Simulation summary

| Crystal | Space group | Case | Functional | Remark | Result | lab value |
|---|---|---|---|---|---|---|
| Sr₂GaVO₆ | Fm-3m, no. 225 | - | rSCAN | doubtful | harmonic mean of the directional hole effective masses 1.162 mₑ | - |
| Zr₂VRu₃Si₃ | Amm2, no. 38 | (001) biaxial strain, ε = +1.2% | DFT-PBE | - | net magnetization 0.12 μB/atom | - |
| Sr2TiSnO6 | Fm-3m | +1% biaxial strain in the (110) plane | PBE0 | doubtful: the k-points may have missed a band edge, or a crossing of bands | calculated Eg 5.35 eV | - |
| BiAsO₄ | I-4, no. 82 | external pressure of 0.5 GPa | SevenNet-0 (machine-learned potential) | - | frequency of the lowest Γ-point optical mode (negative values denote imaginary frequencies) 51.13 1/cm | - |
| ordered Sn₀.₂Si₀.₈C | P3m1, no. 156 | +4.5% uniaxial deformation along [11-20] | PBE+D3(BJ) | - | calculated minimum direct band gap 2.600 eV | - |
| zinc-blende InAs | F-43m | +2% uniaxial strain along [111] | DFT-r2SCAN | without LO-TO splitting | ω_max(Γ) 207 1/cm | unstrained InAs (F-43m): highest zone-centre phonon 214.8 cm⁻¹ |
| ordered Sn₀.₅Ge₀.₅Se₀.₂₅Te₀.₇₅ | Pm, no. 6 | (001) biaxial strain, ε = +0.5% | DFT (LDA) | - | calculated Eg 0.36 eV | - |
| NiFe | Pm-3m, no. 221 | - | DFT-PBE | - | D(E) averaged from about 0.2 eV below to about 0.2 eV above EF 1.520 states/eV per atom; Fermi velocity averaged over the Fermi surface 2.525 10⁵ m/s; spin polarisation near the Fermi level -79.98 %; maximum spin magnetic moment on a single atom 2.939 Bohr magnetons | NiFe (alloy, Fm-3m): ordered moment 2.6 μB (for Fe, neutron diffuse scattering) |